First-principles data

Compound & Symmetry & System & Method & Remark & Result & experiment \\
\hline
Ta$_3$GaC$_2$ & #194 & - & r²SCAN-L & doubtful: it includes the strain energy of another functional's geometry & E$_{form}$ -0.61 eV atom⁻¹ & - \\
La$_3$Sb$_2$Te & #164 & - & OFR2 & - & computed VBM–CBM gap 0.00 eV & - \\
MoS$_2$ & #187 & pressure: 2 GPa & HSE06 & - & computed smallest direct gap 2.155 eV; hole effective mass m$_h$* harmonically averaged over directions 0.692 m0; 50th-percentile optical transition energy 4.675 eV & MoS2 (2H, P63/mmc) at ambient pressure: hole mass = 0.8 m_e (in the basal plane, 20 K, ARPES) \\
Co$_4$Mn$_3$Fe & #229 & - & PBEsol+DMFT & - & largest lasting magnetic moment of any d shell in the paramagnetic regime 3.186 μB; largest unscreened (instantaneous) d-shell local moment 3.431 μB & - \\
Fe$_7$Ni & #139 & - & N12 & - & E$_{form}$ 0.04 eV atom⁻¹ & - \\
CaNb2O6 & C2/m & - & MACE-MPA-0 (machine-learned potential) & without LO-TO splitting & highest Γ-point phonon frequency 814 cm-1 & CaNb2O6 (Pbcn): highest zone-centre phonon = 904 cm⁻¹ (powder, FT-Raman at room temperature) \\
C10H10O2S2 & C2/c & +1.5% biaxial strain in the (010) plane, other dimensions held & r²SCAN+rVV10 & - & elastic strain energy 0.567 meV atom⁻¹; average in-plane normal stress (+ tensile, − compressive) 0.531 GPa & - \\
Ti3Fe & P63/mmc & - & GGA-PBEsol & - & E$_{form}$ 0.01 eV atom⁻¹ & - \\
Mg3Pt2Sn2 & R-3m & - & PET-OMat-S (machine-learned potential) & - & E$_{form}$ -0.55 eV atom⁻¹ & - \\
Li$_3$CoC$_4$ & #71 & - & HSE06 & - & computed VBM–CBM gap 0.00 eV & - \\
WTa$_2$Co & #166 & - & r²SCAN & - & electronic density of states near the Fermi level (within about 0.2 eV) 1.015 states/eV per atom; average Fermi velocity 3.109 10⁵ m/s & - \\
LiO$_2$Br & #138 & -1.2% biaxial strain parallel to (001) & DD-RSH-CAM & - & computed smallest direct gap 4.930 eV & - \\
Co3Ag2Cu & C2/m & - & SCAN+rVV10 & - & magnetic moment 0.92 Bohr magnetons per atom & - \\
TaNbZn$_4$Tl$_2$ & #123 & - & r²SCAN & - & electronic density of states near the Fermi level (within about 0.4 eV) 0.265 states/eV per atom & - \\
Co$_2$PtPd & #129 & - & PBEsol+DMFT & - & largest lasting magnetic moment of any d shell in the paramagnetic regime 1.533 μB; largest unscreened (instantaneous) d-shell local moment 1.870 μB; mass enhancement m*/m 3.302 & - \\
LaCo$_2$P & #65 & - & GGA-PBEsol & - & magnetic moment 0.04 Bohr magnetons per atom & - \\
Mn$_4$Pd$_3$Ni & #139 & - & HSE06 & - & magnetic moment 2.34 Bohr magnetons per atom & - \\
RuPd$_3$Ir$_2$Si$_3$ & #44 & - & TM & doubtful: it includes the strain energy of another functional's geometry & total-energy difference E − E(ordered Amm2) 0.730 meV atom⁻¹ & - \\
PbSn$_4$Te$_5$ & #12 & - & r²SCAN & - & theoretical density 6.671 g cm⁻³; nearest-neighbor distance averaged over all atoms 3.183 Å; a-axis lattice constant 15.03 Å; lattice parameter b 4.528 Å; cell length c 11.10 Å; cell angle beta (conventional cell) 119.5 ° & - \\
HgIrLi$_2$ & #139 & - & AM05 & doubtful & average Fermi velocity 6.148 10⁵ m/s & - \\
CuCl$_2$ & - & atomically thin sheet, uniaxial strain of +2.4% in the sheet plane, transverse to the shortest primitive vector, no Poisson relaxation & r²SCAN & - & nearest-neighbor distance averaged over all atoms 2.277 Å; distance between the outermost atomic planes 2.701 Å; minimum first-shell coordination distance d$_{min}$ of Cl 2.277 Å; longest Cl–X distance (X = first-shell neighbor) 2.277 Å & - \\
CB$_4$Cl$_6$O & #160 & pressure: 0.5 GPa & rev-vdW-DF2 & - & atomic volume 20.1 Å^3/atom & CB4Cl6O (R3m) at ambient pressure: volume = 22.69 Å³/atom (292 K, diffraction) \\
Au$_2$AsPS$_8$ & #81 & - & MACE-MPA-0 (machine-learned potential) & without LO-TO splitting & highest Γ-point phonon frequency 377 cm-1 & - \\
SrAuAs & #187 & +2.4% biaxial strain parallel to (0001), zero out-of-plane strain & GGA-PBEsol & - & electronic density of states near the Fermi level (within about 0.2 eV) 0.214 states/eV per atom; average Fermi velocity 3.709 10⁵ m/s; elastic strain energy 16.78 meV atom⁻¹; average in-plane normal stress (+ tensile, − compressive) 4.383 GPa & - \\